First-principles data

PBEsol gives trigonal NiAgB₂F₈ (space group P-3m1) (constrained to the PdAgB₂F₈ lattice) a net magnetic moment μ of 0.10 μB per atom.
MS-B86bl gives elpasolite caesium silver antimony chloride a volume per atom of 32.9 A^3/atom. When Cs2AgSbCl6 (Fm-3m) is measured, the volume is 30.32 Å³/atom (213 K, diffraction).
GFN1-xTB (tight binding) predicts that orthorhombic titanium triselenide (space group Cmcm) (biaxial ε∥ = +2.4%, (010) plane) has a DOS near EF (about ±0.2 eV) of 0.200 states/eV per atom, a strain energy of 8.151 meV/atom and an avg. in-plane stress (+ = tension) of 2.997 GPa.
PET-OMat-S (machine-learned potential) gives tetragonal Zr₂IrPt₃Si₄ (space group P-4m2) a G_VRH of 61.42 GPa, a Young's modulus (Voigt–Reuss–Hill average) of 166.1 GPa, an elastic constant C11 of 245.5 GPa, an elastic constant C12 of 163.2 GPa, an elastic constant C13 of 155.5 GPa and an elastic constant C33 of 250.4 GPa.
HSE06 predicts that W3MoO12 (space group I4mm) (-2.4% uniaxial strain along [100]) (remark: doubtful) has an extinction coefficient at 589 nm of 0.022.
r2SCAN gives trigonal TiSn₄C₅ (space group P3m1) an enthalpy of formation of 0.51 eV/atom.
PBEsol gives InFeIr2 (space group Fm-3m) a DOS near EF (about ±0.4 eV) of 0.992 states/eV per atom, a spin polarisation near the Fermi level of -69.25 % and a largest local spin magnetic moment μ_spin of 3.151 Bohr magnetons.
PET-MAD-S 1.6+D3(BJ) (machine-learned potential) predicts that orthorhombic CsRbAu₂SSe (space group Amm2) has a G_VRH of 5.87 GPa, a Young's modulus (Voigt–Reuss–Hill average) of 15.75 GPa, a polycrystalline Poisson's ratio ν (Hill average) of 0.342, a longitudinal sound velocity vl (polycrystalline) of 2.082 km s⁻¹, an isotropic aggregate VS of 1.019 km s⁻¹ and a θD from elastic constants of 103.8 K.
r2SCAN predicts that rhombohedral Hg₃Be₂S₅ (space group R3m) has an enthalpy of formation of -0.46 eV/atom.
PBEsol predicts that chalcopyrite copper aluminum telluride (-0.8% axial strain in the [100] direction) has a volume per atom of 26.8 A^3/atom.
PBEsol gives hexagonal InB₂ (space group P6/mmm) a volume per atom of 11.4 A^3/atom.
HSE06 gives trigonal InGeP (space group P3m1) a theoretical bandgap of 0.75 eV.
PBEsol predicts that tetragonal RuPtAl₂ (space group P4/mmm) (P4/mmm ordered phase, 67% dissimilar pairs) has a DOS near EF (about ±0.4 eV) of 0.200 states/eV per atom.
HSE06+D3 gives HgInTeI (space group P3m1) (-0.8% biaxial strain in the (0001) plane) a theoretical minimum direct band gap of 1.564 eV, a hole conductivity effective mass (directional harmonic mean) of 0.367 m0, a strain energy of 0.230 meV/atom and an avg. in-plane stress (+ = tension) of -0.394 GPa.
PBEsol gives orthorhombic Hf₂FePb (space group Cmcm) a density ρ of 13.51 g/cc, an average nearest-neighbor distance of 2.774 Å, a cell parameter a of 3.250 Å, a b-axis length of 21.69 Å, a c-axis lattice parameter of 4.325 Å and a mean distance d_avg of the 2 nearest atoms from the Pb site of 2.771 Å.
HSE06+D3 predicts that triclinic HgGaBr₄ (space group P-1) (biaxial ε∥ = +1.5%, (001) plane) has a volume per atom of 34.6 A^3/atom.
r2SCAN predicts that rhombohedral ordered In₀.₅Al₀.₅Sb (space group R3m) (biaxial ε∥ = +1%, (0001) plane) (remark: without LO-TO splitting) has a maximum zone-center phonon frequency (no LO-TO splitting) of 309 cm⁻¹.
r2SCAN predicts that monoclinic CuAgSc₂S₃Te (space group Cm) (constrained to the CuAgAl₂S₃Te lattice) has a me* of 0.68 m0.
r2SCAN predicts that monoclinic ordered Hf₀.₅Zr₀.₅N (space group C2/m) (biaxial ε∥ = -0.5%, (001) plane) has a largest N–ligand distance in the first coordination shell of 2.331 Å and an εzz (z normal to the (001) plane) of 0.385 %.
r²SCAN+rVV10 predicts that rhombohedral Bi₃PTe₆ (space group R3m) has a volume per atom of 32.5 A^3/atom.
rev-vdW-DF2 predicts that tetragonal BiOBr (space group P4/nmm) has a me* of 0.40 m0.
r2SCAN gives hexagonal Nb₂Cu (space group P6₃/mmc) (under 5 GPa) a volume per atom of 15.5 A^3/atom.
OFR2 gives Hf2MoIn (space group P4/mmm) an enthalpy of formation of -0.26 eV/atom.
EAM (force field) predicts that rhombohedral NiAg₆ (space group R-3m) (remark: without LO-TO splitting) has a maximum zone-center phonon frequency (no LO-TO splitting) of 162 cm⁻¹.
GLLB-SC gives tetragonal ZnGaAlS₄ (space group I-4) (under 2 GPa) a me* of 0.32 m0.
HSE12 gives monoclinic Ca₅MgTe₅S (space group Cm) (biaxial ε∥ = -0.75%, (100) plane) a theoretical bandgap of 2.60 eV.
r2SCAN predicts that cubic VFe₂Al (space group Fm-3m) has a cell parameter a of 5.658 Å, a density ρ of 6.955 g/cc, an average nearest-neighbor distance of 2.450 Å, a min. Fe–1NN distance of 2.450 Å and a largest Fe–ligand distance in the first coordination shell of 2.450 Å. In the lab, VFe2Al (Fm-3m) shows a = 5.76 Å.
HSE06 gives Ba3Sc2Cu2O5S2 (space group I4/mmm) (-1% biaxial strain in the (110) plane) a theoretical bandgap of 2.96 eV. In experiments on unstrained Ba3Sc2Cu2O5S2 (I4/mmm), the band gap is 3.24 eV (powder, diffuse reflectance).
MACE-MPA-0 (machine-learned potential) gives cubic silicon monoselenide (space group F-43m) (remark: doubtful: it includes the strain energy of another functional's geometry) an enthalpy of formation of 0.38 eV/atom.
PBEsol gives rhombohedral Li₂AgAsI₆ (space group R-3) (under 4 GPa) a hole conductivity effective mass (directional harmonic mean) of 0.436 m0.
HSE06 predicts that tetragonal MgSc₂SiN₄ (space group I-42m) has a theoretical minimum direct band gap of 4.107 eV.
vdW-DF-cx gives trigonal Rh₂Cd₃ (space group P-3m1) a DOS near EF (about ±0.2 eV) of 0.400 states/eV per atom.